DFT results

With r²SCAN, we obtain for RbCu2VS4 (space group No. 40) a computed lowest direct bandgap of 1.40 eV. When RbCu2VS4 (Ama2) is measured, the band gap is 1.45 eV (optical measurement).

Calculations on monoclinic double perovskite Sr2YNbO6 with HSE06 yield a computed lowest direct bandgap of 4.97 eV. Measurements on Sr2YNbO6 (P21/c) find a band gap of 3.9 eV (powder, diffuse reflectance).

Calculations on tetradymite-type Sb2Te2Se (space group No. 166) with r2SCANh yield a computed lowest direct bandgap of 0.68 eV. In the lab, it shows a band gap of 0.34 eV (296 K, optical transmission).

With LAK, we obtain for Ba6SbB3S12 (space group P21/c) a computed lowest direct bandgap of 3.03 eV.

Calculations on CrF2 (space group No. 14) with GGA-PBEsol yield a computed lowest direct bandgap of 1.15 eV.

Calculations on Na3As-type Na3Sb (at the r2SCAN+rVV10 geometry) with G₀W₀@HSE06 yield a computed lowest direct bandgap of 1.54 eV. Experiment gives Na3Sb (P63/mmc) a band gap of 1.1 eV (hexagonal, Na3As type, n-type).

With r2SCAN0, we obtain for Tl2S (space group No. 146) a computed lowest direct bandgap of 2.38 eV. Experimentally, it has a band gap of 1.12 eV (anti-CdI2-type superstructure, optical absorption).

Calculations on cubic SrF2 (space group No. 225) (structure from r2SCAN relaxation) with r2SCANh yield a computed lowest direct bandgap of 8.71 eV.

Calculations on Mn2Mo3O8 (space group No. 186) (r2SCAN+U relaxed structure) with HSE06 yield a computed lowest direct bandgap of 2.64 eV.

With G₀W₀@PBE, we obtain for AgPd(IO3)3 (space group No. 2) (structure from r2SCAN relaxation) a computed lowest direct bandgap of 3.21 eV.

With MS2, we obtain for K2Au2SnS4 (space group No. 2) a computed lowest direct bandgap of 2.24 eV.

Calculations on CoP2 (space group No. 14) (structure from r2SCAN relaxation) with r2SCANh yield a computed lowest direct bandgap of 0.93 eV. Experimentally, it has a band gap of 0.34 eV (powder, temperature dependence of resistivity).

Calculations on NaBaP3O9 (space group No. 19) (structure from r2SCAN relaxation) with evGW0 yield a computed lowest direct bandgap of 9.66 eV.

Calculations on orthorhombic PbCl2 (at the r2SCAN+rVV10 geometry) with PBE0 yield a computed lowest direct bandgap of 5.66 eV. In experiments on it, the band gap is 4.88 eV (orthorhombic, 298 K).

Calculations on cubic ThO2 with r2SCAN+D4 yield a computed lowest direct bandgap of 5.00 eV. In experiments on it, the band gap is 5.4 eV (fluorite (cubic), single crystal, spectroscopic ellipsometry).

Calculations on orthorhombic LaGaO3 (space group No. 62) (structure from r2SCAN relaxation) with PBE0 yield a computed lowest direct bandgap of 6.24 eV. Measurements on it find a band gap of 4.4 eV.

Calculations on NbS2Cl2 (space group No. 12) with LAK yield a computed lowest direct bandgap of 1.88 eV.

Calculations on B1 BaO (structure from r2SCAN relaxation) with LAK yield a computed lowest direct bandgap of 2.43 eV. Experiment gives it a smallest direct gap of 3.98 eV (NaCl type, single crystal, 2 K, direct gap at X point).

With QSGW, we obtain for Li2O (space group Fm-3m) (on the r2SCAN structure) a computed lowest direct bandgap of 10.60 eV.

Calculations on LiSrBO3 (space group P21/c) (on the r2SCAN structure) with G₀W₀@HSE06 yield a computed lowest direct bandgap of 8.26 eV.

With HSE06, we obtain for Ba3GeS5 (space group No. 62) a computed lowest direct bandgap of 3.33 eV. As measured, Ba3GeS5 (Pnma) has a band gap of 3.0 eV (orthorhombic, single crystal).

Calculations on B1 SrSe (at the r2SCAN+rVV10 geometry) with evGW0 yield a computed lowest direct bandgap of 4.86 eV. As measured, it has a smallest direct gap of 4.47 eV (NaCl type, single crystal, 2 K, direct gap at X point).

Calculations on chalcopyrite AgInS2 (space group No. 122) with r²SCAN yield a computed lowest direct bandgap of 0.82 eV. Experiment gives it a band gap of 1.9 eV (chalcopyrite, direct, at unspecified low temperature, electroreflectance).

With HSE06 with spin-orbit coupling, we obtain for RbBiGeS4 (space group No. 14) (at the r2SCAN+rVV10 geometry) a computed lowest direct bandgap of 2.31 eV.